{"compound": "Na3LaO2(O2)", "space_group": "P63/mmc", "method": "r2SCAN", "calculated minimum direct band gap [eV]": 2.92}
{"compound": "monoclinic ClCuSe₂", "space_group": "P2₁/c, #14", "observed": "band gap 1.45 eV", "method": "HSE06", "calculated minimum direct band gap [eV]": 1.65}
{"compound": "rhombohedral CdMg₅S₆", "space_group": "R3, #146", "method": "r2SCANh", "E_f [eV per atom]": -1.54}
{"compound": "cubic BaCuNbO₆Sr", "space_group": "F-43m, #216", "method": "r2SCAN", "mean atomic volume [Å³/atom]": 12.7}
{"compound": "rhombohedral AsBaISr", "space_group": "R3m, #160", "method": "a fit to the RPA's screening (on r2SCAN's bands)", "inverse screening length μ [Å⁻¹]": 1.13}
{"compound": "orthorhombic CsF₅Tl₄", "space_group": "Ama2, #40", "method": "PBE", "net magnetization [μB per atom]": 0.00}
{"compound": "orthorhombic Cl₂Zr", "space_group": "Pnma, #62", "observed": "Cl2Zr (phase not stated): formation enthalpy -502 kJ/mol (298.15 K)", "method": "HSEsol", "E_f [eV per atom]": -1.86}
{"compound": "orthorhombic CoGeSr", "space_group": "Pnma, #62", "method": "r2SCAN", "E_f [eV per atom]": -0.31}
{"compound": "Rb2CoF6", "space_group": "Fm-3m", "method": "r2SCAN+U", "largest local moment [μ_B]": 0.91, "net magnetization [T]": 0.08, "energy change from FM to the most stable non-FM ordering [meV per magnetic atom]": 0.0}
{"compound": "GdCo2Si2", "space_group": "I4/mmm", "method": "PBE", "modulus of elasticity in shear [GPa]": 93, "Young's modulus (Y) [GPa]": 228}
{"compound": "cubic BeNaSb", "space_group": "P2₁3, #198", "observed": "BeNaSb (P63/mmc): volume 23.10 Å³/atom (diffraction)", "method": "r2SCAN", "mean atomic volume [Å³/atom]": 24.0}
{"compound": "trigonal O₃RbSb", "space_group": "P3, #143", "method": "r2SCAN", "mass per unit volume [g/cm³]": 5.04, "energy relative to competing phases [meV atom⁻¹]": 29, "E_coh per atom [eV per atom]": 4.08}